{"formula": "C10H14O4Pt", "sg": "P-1, No. 2", "case": "at 6 GPa", "xc": "MVS", "computed band gap [eV]": 2.4}
{"formula": "double perovskite MgLa2GeO6", "xc": "HSE06", "computed band gap [eV]": 6.1}
{"formula": "ilmenite-type zinc metastannate", "sg": "R-3, No. 148", "case": "-3% uniaxial strain along [0001]", "xc": "r2SCAN0", "computed band gap [eV]": 4.5, "measured": "unstrained ZnSnO3 (R-3): optical gap 3.7 eV (at an unstated temperature, by optical absorption)"}
{"formula": "LaCoSiP", "sg": "P4/nmm, No. 129", "case": "on the lattice of LaIrSiP", "xc": "HSE06", "computed band gap [eV]": 0.0}
{"formula": "SrZrSb2", "sg": "R-3m, No. 166", "xc": "PBEsol", "computed band gap [eV]": 0.0}
{"formula": "La2ScInO6", "sg": "P2_1/c, No. 14", "case": "at 9 GPa", "xc": "r2SCANh", "computed band gap [eV]": 5.6}
{"formula": "Ta6NiPt", "sg": "Pm-3", "xc": "MS-PBEl", "computed band gap [eV]": 0.0}
{"formula": "Mn3Pt7", "sg": "C2/m", "case": "-3% uniaxial strain along [010]", "xc": "PBEsol+DMFT", "computed band gap [eV]": 0.0}